Simulation summary

[PBE] PtCoCuNi5 (I212121): cell volume per atom = 11.7 Å³ per atom
[PET-OMAD-S+D3(BJ) (machine-learned potential)] ZnHgCd3Te5 (Cm): cell volume per atom = 31.7 Å³ per atom
[PBEsol] ZnGePAs (R3m): cell volume per atom = 21.2 Å³ per atom
[GFN1-xTB (tight binding)] Al3InP2AsSb (Pmm2): cell volume per atom = 23.2 Å³ per atom
[PBE] GaInP2 (Pmn21): cell volume per atom = 23.5 Å³ per atom
[PET-MAD-S 1.6 (machine-learned potential)] BaAg2SnSe4 (I222): cell volume per atom = 28.5 Å³ per atom; vs lab value: volume 27.81 Å³/atom (298 K, diffraction)
[PBEsol] Ga2InP2As (Imm2): cell volume per atom = 22.5 Å³ per atom
[PBE] HfSc3N4 (Pm-3m): cell volume per atom = 11.5 Å³ per atom